Calculated properties

According to GGA-PBEsol, BaAl2S2Se2 [Cccm, orthorhombic] has a Debye temperature from elastic constants of 252.8 K.
At the HSE06 hybrid DFT level, Hg3Zn4Te7 [Cm, monoclinic] shows a calculated largest gap near E_F of 0.901 eV and a calculated ε(lowest unoccupied) − ε(highest occupied) of 0.901 eV.
At the HSE12s level, Pt2NiCu3(100) surface [C2/m, monoclinic] (film thickness 11.7 Å) shows a near-Fermi-level density of states (DOS, window half-width ≈ 0.2 eV) of 0.386 states/eV per atom.
At the GGA-PBEsol level, a (110) surface slab of Ca5ZnIn4 (roughly 8 Å in thickness, outermost In sites occupied by Tl) shows an electron work function of 3.42 eV.
According to HISS, vanadium incorporated on the W sublattice in RbWCl6 [R-3m, rhombohedral] (1 in every 4 substituted) has a total magnetic moment per cell of 3 Bohr magnetons and a largest local spin magnetic moment μ_spin of 1.012 Bohr magnetons.
According to r2SCAN meta-GGA, In incorporated on the Al sublattice in BaZn2AlSn [I4mm, tetragonal] (1 in every 5 substituted) has a substitution energy of -0.31 eV.
At the HSE06+D3 level, SnSSe [C2/c, monoclinic] shows a calculated E_g of 1.86 eV. When SnSSe (alloy, P-3m1) is measured, the band gap is 1.59 eV (nanostructure, diffuse reflectance).
According to GGA-PBEsol, Ta3W5(110) surface [P4/mmm, tetragonal] (film thickness 11.3 Å) has an electron work function of 4.81 eV.
According to HSE06 hybrid DFT, MnHfAs2 [P-3m1, trigonal] (remark: doubtful) has an E_f of -0.82 eV atom⁻¹.
According to r²SCAN+D4, Sr4CaTe5(110) surface [I4/mmm, tetragonal] (film thickness 6.6 Å) has an ionisation energy of 4.91 eV.
According to DFT-LDA, YSc2InN4 [Cmmm] has a calculated largest gap near E_F of 0.653 eV and a calculated ε(lowest unoccupied) − ε(highest occupied) of 0.653 eV.
According to GGA-PBEsol, Os incorporated on the Ru sublattice in PdRuF6 [R-3, rhombohedral] (1 in every 4 substituted) (remark: doubtful: the cells may be in different spin or electronic states, so their differences needn't come from the stated change) has a near-Fermi-level density of states (DOS, window half-width ≈ 0.4 eV) of 0.655 states/eV per atom, a DOS spin polarization near E_F of -26.06 % and a total magnetic moment per cell of 6.041 Bohr magnetons.
According to GGA-PBEsol, the (010) surface of Sr3Al2Si2 [Immm] (7.1 Å film) has a calculated E_g of 0.00 eV.
According to B1WC, kesterite Cu2ZnSnSe4 [I-4, tetragonal] has a calculated ε(lowest unoccupied) − ε(highest occupied) of 0.656 eV.
At the rVV10 level, an isolated sheet of In3Ga5Se4S4 [Pm, monoclinic] (2-layer slab) (remark: doubtful) shows an electron affinity χ of 4.71 eV.
At the SCAN level, a neutral Se interstitial in Y8P3Se4S [R-3m] (32-atom cell, from the pure elements) (remark: doubtful: it includes the strain energy of another functional's geometry) shows an energy of formation of 2.36 eV.
According to MACE-MPA-0 (machine-learned potential), NiAs-type NiTe [P63/mmc] has a compression modulus of 93 GPa. Measurements on it find a bulk modulus of 103 GPa.
According to r2SCAN meta-GGA, a neutral Mg vacancy defect in Mg2PtPd [Cmmm, orthorhombic] (calculated in a cell of 32 atoms) has a near-Fermi-level density of states (DOS, window half-width ≈ 0.4 eV) of 0.227 states/eV per atom.
According to HSE06 hybrid DFT, a neutral Se interstitial in Y5SiSe4 [I4/m, tetragonal] (calculated in a cell of 30 atoms) has a near-Fermi-level density of states (DOS, window half-width ≈ 0.4 eV) of 0.303 states/eV per atom.
According to HSE06 hybrid DFT, Cd3ZnS3Te(11-20) surface [R3m, rhombohedral] (film thickness 8.3 Å) has a calculated minimum direct energy gap of 2.687 eV.
At the PET-OMat-S (machine-learned potential) level, SrCaPdGa [Amm2, orthorhombic] (remark: without LO-TO splitting) shows a highest-frequency Γ mode without LO–TO splitting of 183 cm⁻¹.
According to r2SCAN meta-GGA, a neutral Sc vacancy (next to 2 B, 2 Br and 2 Cl) in Sc4BBrCl4 [C2/m] (30-atom cell, from the pure elements) has an energy of formation of 2.87 eV.
According to r2SCAN meta-GGA, a (100) film of HfPd2Cu (about 8 Å thick ({110} on the underlying tetragonal axes), with Au for the outermost Cu) has a near-Fermi-level density of states (DOS, window half-width ≈ 0.2 eV) of 0.745 states/eV per atom.
At the r²SCAN+rVV10 level, Pd2NiTe2(010) surface [Ibam, orthorhombic] (film thickness 22.5 Å) shows a near-Fermi-level density of states (DOS, window half-width ≈ 0.2 eV) of 0.542 states/eV per atom.